DFT results

## CdI2-type SnSe2, ε_[0001] = +1%, uniaxial
r2SCAN+D3(BJ) results
lowest ω_opt(Γ) (< 0 if imaginary): 121.5 1/cm
average κL at 300 K: 6.883 W/(m·K)
in-plane (⊥ c) lattice thermal conductivity at 300 K: 9.661 W/(m·K)
c-axis lattice thermal conductivity at 300 K: 1.328 W/(m·K)
isotopically pure lattice thermal conductivity κ_pure at 300 K, averaged over x, y and z: 7.010 W/(m·K)
measured: unstrained SnSe2 (P-3m1): thermal conductivity 6.9 W/(m K) (single crystal, in the basal plane, 300 K, laser flash), thermal conductivity 0.9 W/(m K) (single crystal, along c, 300 K, laser flash)

## 3R-WS2 in R3m, [11-20]–[1-100] shear strain: +3.6%
PET-OMat-S+D3(BJ) (machine-learned potential) results
E_strained − E_unstrained: 6.802 meV atom⁻¹
σ_shear: 3.412 GPa

## Rb2CsAs in Fm-3m
PET-OMAD-S (machine-learned potential) results
cell volume per atom: 38 Å^3/atom

## Ca2LiNS in P4/mmm
WC results
remark: doubtful
hole effective mass (harmonic mean over directions): 0.438 m0

## ordered InAs0.8Sb0.2 in Imm2
PET-OMAD-S (machine-learned potential) results
heat of formation: -0.2 eV atom⁻¹

## double perovskite TaAlSr2O6, ε_[001] = +2.4%, uniaxial
HSE06 results
calculated minimum direct band gap: 5.159 eV
E_strained − E_unstrained: 4.802 meV atom⁻¹
uniaxial tensile stress (negative in compression): 5.230 GPa

## ordered YInSe2.5S0.5 in Cm, ε_[001] = -4.5%, uniaxial
vdW-DF3-opt2 results
cell volume per atom: 28 Å^3/atom

## GaV2C in P63/mmc, ε_[11-20] = +1.2%, uniaxial
HSE06 results
electronic density of states near the Fermi level (within about 0.2 eV): 0.418 states/eV per atom
E_strained − E_unstrained: 1.745 meV atom⁻¹
uniaxial tensile stress (negative in compression): 3.917 GPa

## InAg2 in Cm
r2SCAN results
crystallographic density Dx: 9.581 g/cm^3
average nearest-neighbor distance: 2.895 Å
a: 10.70 Å
unit cell dimension b: 3.151 Å
cell length c: 6.982 Å
β (conventional cell): 103.2 deg

## ZrHfMo in P3m1
PET-OMAD-S (machine-learned potential) results
shear modulus (VRH average): 32.81 GPa
Young's modulus (Voigt–Reuss–Hill average): 90.38 GPa
c11: 170.8 GPa
c12: 132.1 GPa
c13: 90.72 GPa
c33: 152.5 GPa

## ZnMg2Pd9 in P-3m1
PET-MAD-S 1.6 (machine-learned potential) results
cell volume per atom: 15 Å^3/atom

## Sc3Si in P63/mmc
PET-OMat-S (machine-learned potential) results
remark: without LO-TO splitting
highest optical phonon frequency at Γ: 276 1/cm

## AuPtSc in I4mm
PBEsol results
electronic density of states near the Fermi level (within about 0.2 eV): 0.498 states/eV per atom
Fermi velocity averaged over the Fermi surface: 4.812 10⁵ m/s
shear modulus (VRH average): 42.37 GPa
Young's modulus (Voigt–Reuss–Hill average): 116.4 GPa
c11: 171.4 GPa
c12: 154.7 GPa

## CoLaH6 in R-3m, under biaxial strain of -0.5% in the (0001) plane
PBEsol results
cell volume per atom: 8 Å^3/atom

## Ba2Ir2RhAuB4 in C222
PET-OMat-S (machine-learned potential) results
heat of formation: -0.3 eV atom⁻¹

## AgSrP in P-6m2
r2SCAN results
cell volume per atom: 24 Å^3/atom
measured: AgSrP (P63/mmc): volume 23.09 Å³/atom (diffraction)

## Ti3S3Se2Te in R3, at 1.5 GPa
HSE06+D3(BJ) results
electronic density of states near the Fermi level (within about 0.2 eV): 0.153 states/eV per atom

## wurtzite GaAs in P63mc, -1.5% biaxial strain in the (11-20) plane
PBEsol results
cell volume per atom: 23 Å^3/atom
measured: unstrained GaAs (F-43m): volume 22.59 Å³/atom (diffraction)

## ordered Ga0.5Al0.5N in R3m, under biaxial strain of +3.6% in the (0001) plane, other dimensions fixed
optB88-vdW results
E_strained − E_unstrained: 39.62 meV atom⁻¹
mean biaxial stress (tension positive): 14.72 GPa

## Al2NP in Cm
r2SCAN results
a: 11.42 Å
unit cell dimension b: 3.460 Å
cell length c: 6.050 Å
crystallographic density Dx: 2.800 g/cm^3
average nearest-neighbor distance: 2.019 Å
β (conventional cell): 100.9 deg

## fluorite-type CoSi2 in Fm-3m, under biaxial strain of +3% in the (110) plane, other dimensions fixed
r2SCAN results
average nearest-neighbor distance: 2.339 Å
shortest Si–neighbor distance in the first coordination shell: 2.339 Å
distance from silicon to the furthest atom in its first coordination sphere: 2.356 Å

## Cs2MoOBr5 in I4mm, +1.5% biaxial strain in the (001) plane
N12-SX results
magnetic moment: 0.1 Bohr magnetons per atom

## GaAlIn4P4Sb2 in P1
MACE-MPA-0 (machine-learned potential) results
heat of formation: -0.2 eV atom⁻¹

## Al4AsP3 in P3m1
PBEsol results
c13: 43.23 GPa
c33: 165.1 GPa
c44: 34.37 GPa
isotropic Poisson ratio (VRH): 0.281
Vickers hardness (empirical model): 6.408 GPa
longitudinal wave velocity of the polycrystalline aggregate: 7.165 km s⁻¹

## V3NbIr4 in I4/mmm
SevenNet-0 (machine-learned potential) results
incompressibility: 271 GPa

## Cu3TlO2 in P2
PBEsol results
remark: doubtful: the gap is so narrow that the bands may be crossed or inverted
calculated band gap: 0.0 eV

## BiSAt in P21/m
r2SCAN+D3(BJ) results
cell volume per atom: 36 Å^3/atom

## In2Co in I4/mcm
PBEsol results
shear modulus (VRH average): 46.84 GPa
Young's modulus (Voigt–Reuss–Hill average): 108.5 GPa
c11: 135.8 GPa
c12: 63.44 GPa
c13: 10.86 GPa
c33: 75.94 GPa

## Ga3BP4 in P-4m2
PBEsol results
incompressibility: 99 GPa

## Ag2NiY3 in C2/m
r2SCAN+rVV10 results
cell volume per atom: 22 Å^3/atom

## ThCr2Si2-type Ni2LaAs2, under biaxial strain of -0.75% in the (001) plane
PET-MAD-S 1.6 (machine-learned potential) results
E_strained − E_unstrained: 0.883 meV atom⁻¹
mean biaxial stress (tension positive): -1.091 GPa

## Mg2Pb3S5 in R-3m
r2SCAN results
average electron effective mass: 0.34 m0